## CsYbCoO3 (No. 63)
r2SCAN+U results
electron effective mass along a: 30 m₀

## hexagonal perovskite Ba3NiIr2O9
r2SCAN+U results
maximum ρλ over the transport axes: 155 ×10⁻¹⁶ Ω m²
degree of spin polarization of the current: -100 %

## AgGe13Si17P (Pm)
r²SCAN results
volumetric mass density: 3.82 g/cc

## NbRhIrPt (No. 47)
r²SCAN results
cell volume per atom: 14.9 A^3/atom

## ordered Cu7In0.5Ga0.5 (No. 123)
r²SCAN results
average Bader charge of Cu: -0.05 e
average Bader charge of In: 0.39 e
average Bader charge of Ga: 0.24 e

## LaIrGe3 (No. 107)
r²SCAN results
CIE L*: 78
colour parameter a*: 1
color parameter b*: 3
chroma (C*ab): 4

## CoTi2S4 (No. 12)
r²SCAN results
magnitude of the Ti quadrupole coupling constant: 14.6 MHz
highest NQR transition frequency for Ti: 3.12 MHz

## ScPt2Ge (No. 63)
r²SCAN results
N(EF) with SOC: 0.28 per eV per atom

## MgIn2Ga4 (No. 65)
r²SCAN results
CIE L*: 94
colour parameter a*: 0.00
color parameter b*: 0.00
chroma (C*ab): 0.00

## Ti2TaMo (No. 71)
r²SCAN results
imaginary part of the dielectric constant due to interband transitions at 0.5 eV: 84
imaginary part of the dielectric constant due to interband transitions at 0.75 eV: 48
imaginary part of the dielectric constant due to interband transitions at 1 eV: 41
imaginary part of the dielectric constant due to interband transitions at 1.25 eV: 38
imaginary part of the dielectric constant due to interband transitions at 1.5 eV: 31
imaginary part of the dielectric constant due to interband transitions at 2 eV: 19

## MnRh6Sn (P4/mmm)
r²SCAN results
N(EF) with SOC: 0.86 per eV per atom

## BiCrO3 (bismuth chromite) (No. 161)
r2SCAN+U results
maximum spin moment within an atomic sphere: 2.40 Bohr magnetons
mean spin splitting ⟨ΔEs⟩ of the filled bands (topmost 1 eV): 0.050 eV
mean spin-splitting energy over the first 1 eV of the unoccupied bands: 0.026 eV
energy of the lowest competing magnetic order relative to the lowest altermagnetic order: 3.9 meV per magnetic atom
observed: BiCrO3 (C2/c): ordered moment = 2.55 μB (for Cr, by neutron diffraction)